Computed values

- orthorhombic Ca2GaIr2(100) in Immm, 6.0 Å slab: GGA-PBEsol theoretical VBM–CBM gap 0.00 eV
- rhombohedral Al2C3Nb2Ti3 in R-3m, neutral missing aluminum atom (v_Al), vs. pure elements, 40 atoms/cell: MACE-MPA-0 (machine-learned potential) formation energy 2.54 eV
- tetragonal Cu3Ge(100) in I4/mmm, 14.7 Å slab: HSE (remark: doubtful: it includes the strain energy of another functional's geometry) γ_surf 1.22 J/m^2
- rhombohedral Ag2Ca2Ge2La in R-3m: GGA-PBEsol bulk elastic modulus 48 GPa
- rhombohedral NiPd5(10-10) in R32, 5.4 Å slab: GGA-PBEsol γ_surf 2.00 J/m^2
- orthorhombic CrIr2Rh in Ama2: PET-OMat-S (machine-learned potential) bulk elastic modulus 275 GPa
- wolframite-type NbO4Sc in P2/c, substitutional phosphorus impurity at the oxygen site (P_O) (next to 1 Nb and 2 Sc), 1 out of 16: GGA-PBEsol length of lattice vector a 4.858 Å, unit cell dimension b 5.801 Å, c 5.140 Å, ⟨d⟩ from the doped site to its 3 NNs 2.429 Å, volumetric strain based on volume per atom 4.644 %
- tetragonal La5RuTe4(001) in I4/m, 6.4 Å slab: vdW-DF3-opt2 work function Φ 3.35 eV
- rhombohedral Cd3HgSe8Sn4 in R3m: rev-vdW-DF2 ΔH_f -0.28 eV atom⁻¹
- L12 FePt3 in Pm-3m: LDA magnetic moment per atom 1.02 μ_B/atom; vs lab value: Fe0.25Pt0.75 (alloy, Fm-3m): saturation moment per atom = 0.94 μB (4.2 K, magnetization)
- orthorhombic Pb8SSe6Te in Cmmm, substitutional phosphorus impurity at the selenium site (P_Se) (site 2 of 2), 1 out of 12: HSE substitution energy 2.14 eV
- tetragonal LiO in P4_2/mnm, substitutional sodium impurity at the lithium site (Na_Li), 1 out of 16: LAK (remark: doubtful: it includes the strain energy of another functional's geometry) substitution energy 0.93 eV
- tetragonal BaLi2Nb2O7 in I4/mmm, neutral niobium interstitial (Nb_i), 24 atoms/cell: DD-RSH-CAM (remark: doubtful) total spin moment m_s of the cell 0.000 μ_B, maximum site-projected spin moment 0.001 μ_B
- Fe13Ge3 in Pm-3m, Bi substituting for Fe (site 2 of 4), 1 in 26: GGA-PBEsol substitution energy 1.81 eV
- Ti2Fe3As2 in R3m, Y substituting for Ti (13-fold site), 25% Y: vdW-DF2 (remark: doubtful: the moment doesn't fit the electron count, so bands are partly filled on this k-mesh) total spin moment m_s of the cell 3.737 μ_B, maximum site-projected spin moment 1.986 μ_B
- tetragonal In4Sn(101) in P4/nbm, 9.2 Å slab: r²SCAN average DOS within approximately ±0.2 eV of the Fermi level 0.387 states/eV per atom